First-principles data

formula, symmetry, case, theory, calculated bandgap energy [eV], experiment
magnesium telluride, "P6₃mc, No. 186", "(101̄0) surface, 11.8 Å film", HSE06@PBE, 2.77, bulk MgTe (phase not stated): band gap 3.49 eV
B₄PN₃, "P4̄3m, No. 215", -, PBE0, 3.56, -
SnP₂S₆, "R3, No. 146", -, HSE06@PBE, 2.06, "band gap 2.3 eV (layered rhombohedral R3, single crystal, UV-Vis-NIR transmission)"
MnMgGe, "P4/nmm, No. 129", "(100) surface, 9.7 Å film", DFT (PBE), 0.00, -